Calculated properties

rhombohedral NiAuO$_{2}$ in R-3m, No. 166 was studied in HSE, where its cell volume per atom equals 12 Å3/atom.
Within r²SCAN, cubic InCo$_{2}$Mg in Fm-3m, No. 225 is found to have a cell volume per atom of 14 Å3/atom.
monoclinic BiAlO$_{3}$ in C2/m, No. 12 (ε$_{biax}$ = +1% in the (001) plane) was studied in GGA-PBEsol, where its cell volume per atom equals 12 Å3/atom.
Y3Cu3SiGe2 in P-62m was studied in r²SCAN, where its cell volume per atom equals 18 Å3/atom.
Within MS1, cubic Co$_{2}$LiSi in Fm-3m, No. 225 is found to have a cell volume per atom of 10 Å3/atom.
Within LDA+U, trigonal InCdCrF$_{6}$ in P312, No. 149 is found to have a cell volume per atom of 16 Å3/atom.
MgCd3Te3S in Cm was studied in PET-MAD-S 1.6 (machine-learned potential), where its cell volume per atom equals 32 Å3/atom.
Within r²SCAN, rhombohedral InCdAsS in R3m, No. 160 is found to have a cell volume per atom of 27 Å3/atom.
Within MS2, rhombohedral LiCO$_{3}$ in R-3c, No. 167 is found to have a cell volume per atom of 9 Å3/atom.
Within r²SCAN, trigonal SnGeSi$_{4}$ in P3m1, No. 156 (P = 8 GPa) is found to have a cell volume per atom of 21 Å3/atom.
Experiment gives unstrained FeSi2 (P4/mmm) a volume of 12.88 Å³/atom (diffraction). fluorite-type FeSi$_{2}$ (ε$_{biax}$ = +1% in the (111) plane) was studied in r2SCAN+rVV10, where its cell volume per atom equals 13 Å3/atom.
Within GGA-PBEsol, hexagonal ZnLaAs in P6$_{3}$/mmc, No. 194 is found to have a cell volume per atom of 22 Å3/atom.
Within r2SCAN+D3(BJ)-ATM, 3R-NbS$_{2}$ in R3m, No. 160 is found to have a cell volume per atom of 20 Å3/atom.
In the lab, YAlO3 (P63/mmc) shows a volume of 12.34 Å³/atom (diffraction). Within r²SCAN, YAlO3 in Pmc21 is found to have a cell volume per atom of 11 Å3/atom.
When SrF2 (Fm-3m) is measured, the volume is 16.26 Å³/atom (diffraction). cubic SrF$_{2}$ in Fm-3m, No. 225 was studied in AFQMC, where its cell volume per atom equals 16 Å3/atom.
Within LAK, L21 AlNi$_{2}$Ta is found to have a cell volume per atom of 14 Å3/atom.
Within GGA-PBEsol, trigonal HfWNbC$_{3}$ in P3m1, No. 156 is found to have a cell volume per atom of 14 Å3/atom.
When unstrained SiC (R3m) is measured, the volume is 10.35 Å³/atom (diffraction). orthorhombic SiC in Cmmm, No. 65 (ε$_{biax}$ = +1.6% in the (001) plane) was studied in HSE06+D3(BJ), where its cell volume per atom equals 14 Å3/atom.
cubic NbLi$_{3}$Te$_{4}$ in P-43m, No. 215 was studied in r2SCAN+SOC, where its cell volume per atom equals 36 Å3/atom.
Within r²SCAN, Ru2IrZn6Pd3 in Cmmm is found to have a cell volume per atom of 14 Å3/atom.
Within PET-MAD-S 1.6 (machine-learned potential), trigonal GaIn$_{2}$N$_{3}$ in P-3m1, No. 164 (P = 5 GPa) is found to have a cell volume per atom of 11 Å3/atom.
BeZn3Te3S in Cm was studied in PET-OMat-S (machine-learned potential), where its cell volume per atom equals 25 Å3/atom.
monoclinic SnSi$_{3}$O$_{8}$ in P2/m, No. 10 was studied in GGA-PBEsol, where its cell volume per atom equals 9 Å3/atom.
monoclinic In$_{4}$N$_{2}$S$_{2}$Se in C2/m, No. 12 was studied in GGA-PBEsol, where its cell volume per atom equals 20 Å3/atom.